DFT results

In the lab, Mg2Si (Fm-3m) at ambient pressure shows a volume of 21.34 Å³/atom (diffraction). Within DFT-LDA, antifluorite dimagnesium silicide (under 1.5 GPa pressure) is found to have an average volume per atom of 19.9 Å3/atom.

Within r2SCAN-L, Ni2Ga2Sn [P-3m1] (-1.5% biaxial strain in the (0001) plane) is found to have an average volume per atom of 15.1 Å3/atom.

Within r2SCAN+D3(BJ), tetragonal OI2 [#141] is found to have an average volume per atom of 28.0 Å3/atom.

ilmenite-type SnTiO3 was studied in DFT (PBEsol), where its average volume per atom equals 15.3 Å3/atom.

tetragonal CuAl3 [#129] was studied in DFT (PBEsol), where its average volume per atom equals 14.7 Å3/atom.

Within MACE-MPA-0 (machine-learned potential), trigonal Ga4NP2Sb [#156] (uniaxial [1-100] strain of +1%) is found to have an average volume per atom of 20.4 Å3/atom.

Within HSE06 hybrid DFT, SrCaMgP2 [Cmc21] is found to have an average volume per atom of 24.9 Å3/atom.

CaZnAuAl [Cmc21] was studied in r2SCAN meta-GGA, where its average volume per atom equals 19.7 Å3/atom.